Formula & Symmetry & System & experimental value & Method & Remark & Result \\
\hline
rhombohedral MgNiFe₄O₈ & R3m, no. 160 & under biaxial strain of -2.4% in the (0001) plane, other dimensions fixed & - & r2SCAN & not the ground state & maximum local spin moment 4.146 Bohr magnetons; mean in-plane normal stress in the tension-positive convention -11.64 GPa \\
Au4HfS4 & I-42m & - & - & PBE & - & lattice constant a 5.979 angstrom; c-axis lattice parameter 11.71 angstrom; density 8.683 g/cc; average nearest-neighbor distance 2.508 angstrom \\
monoclinic SnGe₂N₄ & Pm, no. 6 & under uniaxial strain of -2.25% in the [100] direction, other dimensions fixed & - & PBE & doubtful & orientationally averaged effective hole mass (harmonic average) 2.084 m_0 \\
tetragonal LaNbO₄ & P4̄m2, no. 115 & - & - & PBE & - & E_form -2.83 eV per atom \\
rhombohedral HgZnSeTe & R3m, no. 160 & - & - & LDA & - & cell volume per atom 27.9 A^3/atom \\
TaWSi2C4 & P3m1 & -2.4% biaxial strain in the (0001) plane & - & r2SCAN & - & mean density of states in a window of roughly ±0.2 eV centred on E_F 0.382 states/eV per atom; total energy per atom referenced to zero strain 19.50 meV atom⁻¹; mean in-plane normal stress in the tension-positive convention -11.21 GPa \\
cubic Ge & Ia3̄, no. 206 & - & - & r2SCAN & - & mean density of states in a window of roughly ±0.2 eV centred on E_F 0.126 states/eV per atom \\
BiSb3STe5 & R3m & - & - & PBE+D3(BJ) & - & E_form -0.17 eV per atom \\
hexagonal InGaSe₂ & P6₃mc, no. 186 & biaxial ε_∥ = -0.5%, (0001) plane & - & PBE+D3(BJ) & without LO-TO splitting & highest Γ-point phonon frequency 272 cm-1 \\
rock-salt YSb & Fm-3m & - & - & PBEsol & - & mean density of states in a window of roughly ±0.2 eV centred on E_F 0.148 states/eV per atom; Hill shear modulus 36.93 GPa; modulus of elasticity (Hill average) 93.33 GPa; elastic tensor component C11 163.2 GPa; elastic tensor component C12 17.16 GPa; elastic tensor component C44 22.52 GPa \\
orthorhombic B₄NAs₃ & Pmm2, no. 25 & - & - & PET-MAD-S 1.6+D3(BJ) (machine-learned potential) & - & cell volume per atom 11.4 A^3/atom \\
cubic TiO₂ & Fd3̄m, no. 227 & - & TiO2 (anatase, I41/amd): smallest direct gap = 3.98 eV (experiment quoted from earlier work) & HSEsol & - & calculated direct band gap 4.855 eV \\
trigonal InGa₃Se₄ & P3m1, no. 156 & - & - & PBEsol & - & calculated direct band gap 0.521 eV \\
rhombohedral SrAl₂HfO₆ & R32, no. 155 & P = 16 GPa & - & PBEsol & doubtful & orientationally averaged effective hole mass (harmonic average) 1.001 m_0 \\
tetragonal CeAg₂P₂ & P4/nmm, no. 129 & - & - & PBEsol & - & cell volume per atom 19.0 A^3/atom \\
trigonal TiAsCl & P3m1, no. 156 & biaxial ε_∥ = +0.5%, (0001) plane & - & PBE+D3(BJ) & - & lowest optical-branch frequency at the BZ center (negative for an imaginary mode) 139.9 cm-1 \\
rhombohedral BiCrO₃ & R32, no. 155 & under uniaxial strain of -3% in the [0001] direction, other dimensions fixed & unstrained BiCrO3 (C2/c): saturation moment per atom = 0.01 μB (in a saturating field, approximate weak net moment of antiferromagnet, below 120 K) & PBEsol & - & magnetic moment 0.60 μB per atom \\
tetragonal Cr₂Tl & I4/mmm, no. 139 & biaxial ε_∥ = -1.5%, (001) plane & - & PET-MAD-S 1.6 (machine-learned potential) & - & cell volume per atom 15.5 A^3/atom \\
delafossite CuRhO₂ & - & - & volume = 11.71 Å³/atom (diffraction) & r2SCAN & - & cell volume per atom 11.8 A^3/atom \\
orthorhombic AlNbO₄ & Cmmm, no. 65 & under biaxial strain of +2% in the (001) plane, other dimensions fixed & - & HSE06@PBE & - & calculated electronic band gap 3.37 eV \\
tetragonal LaLuAl₂O₆ & P4/mmm, no. 123 & P = 4.5 GPa & - & rSCAN & - & average electron effective mass 0.52 m_0 \\
monoclinic TiMoN₂O₂ & C2/m, no. 12 & biaxial ε_∥ = +0.5%, (010) plane & - & PBE & - & average electron effective mass 0.94 m_0 \\
tetragonal PbTiO₃ & P4mm, no. 99 & biaxial ε_∥ = +1%, (001) plane & - & PET-OMat-S (machine-learned potential) & doubtful: it relaxed to a cell whose proportions differ from the given one's by over 8% & total energy per atom referenced to zero strain 1.405 meV atom⁻¹; mean in-plane normal stress in the tension-positive convention 1.637 GPa \\
tetragonal SnF₂ & P4₁2₁2, no. 92 & under uniaxial strain of +1.6% in the [100] direction, other dimensions fixed & - & HSE06 & - & calculated electronic band gap 4.29 eV \\